Calculated properties

When a (100)-oriented Pd<sub>2</sub>GeSi surface in No. 31 (5.2 Å thick film) is calculated with PBEsol, the vacuum work function is 4.58 eV.

We ran MS2 on the (110) surface of RuIrGaAl in P4mm (4.2 Å film) and found that its vacuum work function is 4.83 eV.

We ran PBE on a (001)-oriented monoclinic Cr<sub>3</sub>Te<sub>4</sub> surface (18.4 Å thick film) and found that its vacuum work function is 4.76 eV. In the lab, Cr3Te4 (C2/m) shows a work function of 5.49 eV (film, 7 nm, synchrotron photoemission).

We ran revPBE on a (001)-oriented film of Ni<sub>4</sub>HfAs<sub>2</sub> (ca. 8 Å thick, in the ordered crystal's own setting, outermost Ni sites occupied by Co) and found that its vacuum work function is 4.26 eV.